Br4CsIn2Rb (space group C2) / DFT-HSE06 (remark: doubtful: it relaxed to a cell whose proportions differ from the given one's by over 8%) / mean atomic volume: 43 Å^3/atom
F6Li2Pb (space group P-31m) / PET-MAD-S 1.6 (machine-learned potential) / mean atomic volume: 11 Å^3/atom
Heusler Pd2SnY / DFT-PBEsol / mean atomic volume: 19 Å^3/atom; vs experimental value: volume 18.81 Å³/atom (diffraction)
BCaIr (space group C2/m) / DFT-r2SCAN / mean atomic volume: 18 Å^3/atom